Calculated properties

## RuNiGe₄ [R3̄m]
DFT-PBE results
near-Fermi-level density of states (DOS, window half-width ≈ 0.2 eV): 0.475 states/eV per atom

## Cu2Sb-type Fe₂As, +1.5% biaxial strain in the (001) plane, other dimensions held
DFT-PBE results
average nearest-neighbor distance ⟨dNN⟩: 2.426 Å
d_min(As–first shell): 2.407 Å
longest center-to-vertex distance in the As coordination polyhedron: 2.648 Å

## HfMoC₂ [P4/mmm]
DFT (LDA) results
remark: doubtful: it includes the strain energy of another functional's geometry
E_f: -0.45 eV/atom

## CdTe, +1.2% uniaxial strain along [110]
DFT-PBE results
electron effective mass m*: 0.05 m₀
observed: unstrained CdTe (zincblende, F-43m): electron mass = 0.1 m_e (300 K)

## Ga₃AlAs₃Sb [Pm]
DFT-PBEsol results
E_f: -0.26 eV/atom

## Ta₃SiC₄ [P4̄3m]
PET-OMat-S (machine-learned potential) results
Voigt–Reuss–Hill shear modulus: 55.74 GPa
Hill-averaged Young's modulus: 152.9 GPa
elastic constant C11: 251.4 GPa
elastic constant C12: 172.1 GPa
elastic constant C44: 69.99 GPa
Poisson's ratio (Voigt–Reuss–Hill average): 0.372

## ordered Cd₀.₅Zn₀.₅Te [P4̄m2], on the lattice of HgZnTe2
PET-OMat-S (machine-learned potential) results
elastic constant C44: 23.56 GPa
Poisson's ratio (Voigt–Reuss–Hill average): 0.300
aggregate compressional wave velocity VP: 3.304 km s⁻¹
aggregate shear-wave velocity VS: 1.766 km s⁻¹
θD from the mean sound velocity: 183.0 K

## CoPd [R3̄m], +1.5% biaxial strain in the (10-10) plane
DFT-PBE results
net magnetic moment μ: 1.10 μ_B/atom
observed: unstrained CoPd (Fm-3m): saturation moment per atom = 1.16 μB (extrapolated to 0 K and infinite field, magnetic induction)

## hexagonal BN, -1% biaxial strain in the (0001) plane
rev-vdW-DF2 results
strain energy: 6.390 meV/atom
mean biaxial stress (tension positive): -11.38 GPa

## Hf₂TiSiO₈ [I4̄m2]
SevenNet-l3i5 (machine-learned potential) results
mean atomic volume: 11.6 Å³/atom

## fluorite-type NiSi₂, +1.5% biaxial strain in the (001) plane, other dimensions held
MACE-MPA-0 (machine-learned potential) results
min. optical phonon freq. at Γ (imag. as negative): 244.1 cm-1

## AgCo₇O₈ [R3̄m]
DFT-PBE results
maximum site-projected spin moment: 2.387 μB

## Sr₂FeNbO₆ [P4/mmm]
DFT-PBEsol results
near-Fermi-level density of states (DOS, window half-width ≈ 0.2 eV): 0.268 states/eV per atom
spin polarization around the Fermi energy: -35.59 %
maximum site-projected spin moment: 2.998 μB

## cubic Laves phase YRh₂
DFT-PBEsol results
remark: doubtful: the k-mesh, or the interpolation on it, may be too coarse
near-Fermi-level density of states (DOS, window half-width ≈ 0.2 eV): 0.558 states/eV per atom

## NaLuS2 [R-3m], +4.5% uniaxial strain along [1-100]
DFT-PBEsol results
mean atomic volume: 21.7 Å³/atom
observed: unstrained NaLuS2 (R-3m): volume = 21.49 Å³/atom (293 K, diffraction)

## ZrSnGe2O8 [P2/m]
DFT-PBEsol results
electron effective mass m*: 0.28 m₀

## K₄AlTaCl₁₂ [R3̄m], +2.4% biaxial strain in the (10-10) plane, other dimensions held
AM05 results
remark: doubtful
electron effective mass m*: 1.82 m₀

## Tl₂CsScF₆ [I4/m]
DFT (LDA) results
mean atomic volume: 18.7 Å³/atom

## ordered Sn₀.₅Ge₀.₅Te₂, isolated sheet
DFT-PBEsol results
average nearest-neighbor distance ⟨dNN⟩: 2.823 Å
thickness excluding van der Waals radii: 3.557 Å
a-axis lattice constant: 3.886 Å
lattice parameter b: 6.815 Å
avg. NN distance at the Te site (3 neighbors): 2.857 Å

## LiHgC₁₂ [P6/mmm]
DFT-PBE results
remark: without LO-TO splitting
highest optical phonon frequency at Γ: 1387 cm-1

## Ge [P43212], +2.4% uniaxial strain along [110]
Tersoff (force field) results
strain energy: 2.567 meV/atom
σ (uniaxial, tension positive): 1.595 GPa

## delta-WN [P6̄m2]
DFT (r2SCAN) results
near-Fermi-level density of states (DOS, window half-width ≈ 0.2 eV): 0.491 states/eV per atom
mean Fermi speed: 7.317 10⁵ m/s

## Cs2SbCl6 [I41/amd], -4.5% biaxial strain in the (100) plane
MACE-MPA-0 (machine-learned potential) results
strain energy: 6.798 meV/atom
mean biaxial stress (tension positive): -0.726 GPa

## InSb₃Se₂Te₄ [Pm]
PBE+D3(BJ) results
avg. NN distance at the In site (6 neighbors): 2.921 Å